DFT results

formula & symmetry & case & expt. & theory & remark & calculated band gap [eV] \\
\hline
tetragonal K₂HgGeSe₄ & I-42m & (100)-oriented surface, 7.9 Å slab & - & hybrid DFT (HSE06) & - & 3.0 \\
cubic CaLaCuGa & F-43m & (110)-oriented surface, 12.8 Å slab & - & hybrid DFT (HSE06) & - & 0.0 \\
triclinic Cd₂Zn₃HgS₅Te & P1 & - & - & DFT (LDA) & - & 1.0 \\
cotunnite (PbCl₂) & Pnma & - & band gap 4.86 eV (probably a direct gap, at an unstated temperature, from optical spectra, on microcrystals embedded in NaCl) & HSEsol & - & 3.8 \\
monoclinic Ti₃GaC & C2/m & (110)-oriented surface, 8.9 Å slab & - & hybrid DFT (HSE06) & - & 0.0 \\
BaO & - & (10-10)-oriented slab, around 8 angstroms thick, outermost barium swapped out for strontium & - & hybrid DFT (HSE06) & - & 2.7 \\
cubic Rh₆Al₂B & Fm-3m & (111)-oriented surface, 9.0 Å slab & - & DFT-PBEsol & - & 0.0 \\
cubic Ni₂GeS₄ & Fd-3m & - & - & DFT (r2SCAN) & - & 0.0 \\
monoclinic Co₂Pd₃Ni₄ & C2/m & (001)-oriented surface, 11.0 Å slab & - & HSE12 & - & 0.0 \\
rhombohedral InSbTe₂ & R3m & - & - & WC & - & 0.0 \\
hexagonal PdSn & P6₃/mmc & (10-10)-oriented surface, 14.1 Å slab & bulk PdSn (B31, Pnma): band gap 0 eV (a metal, no gap) & DFT-PBEsol & - & 0.0 \\
trigonal CoPdNi₂ & P3m1 & - & - & HISS & - & 0.0 \\
tetragonal LaTaGe & P4/nmm & (100)-oriented surface, 8.1 Å slab & - & hybrid DFT (HSE06) & - & 0.0 \\
monoclinic Ti₃V₂C₅ & C2/m & (010)-oriented surface, 6.3 Å slab & - & hybrid DFT (HSE06) & - & 0.0 \\
orthorhombic Cu₅P₂ & Ibam & - & - & hybrid DFT (HSE06) & - & 0.0 \\
orthorhombic BeZnS₂ & Pmc2₁ & (010)-oriented surface, 6.3 Å slab & - & hybrid DFT (HSE06) & - & 4.3 \\
orthorhombic In₃AsSSe₂ & Pmn2₁ & - & - & r2SCAN+D3(BJ)-ATM & - & 0.6 \\
monoclinic Y₄RhNi & C2/c & (110)-oriented surface, 12.4 Å slab & - & HSEsol & - & 0.0 \\
cubic RaF₂ & Fm-3m & - & - & HISS & - & 8.9 \\
monoclinic Ba₂V₂O₇ & C2/m & (110)-oriented surface, 18.5 Å slab & bulk Ba2V2O7 (P-1): band gap 3.09 eV (powder, UV-visible absorption edge) & HSE12s & - & 5.3 \\
monoclinic ZrSnTe₄ & P2/m & free-standing 2D crystal, number of layers: 1 & - & rMS-RPBEl & - & 0.0 \\
monoclinic Nb₂Mo₂S₃Se₅ & Cm & - & - & HISS & doubtful & 0.3 \\
CrRuIrGa & - & (110)-oriented slab, ~10 Å thick & - & optB88-vdW & not the ground state & 0.0 \\
tetragonal BaCuCrAs₂ & I-4m2 & (100)-oriented surface, 6.1 Å slab & - & HISS & - & 0.0 \\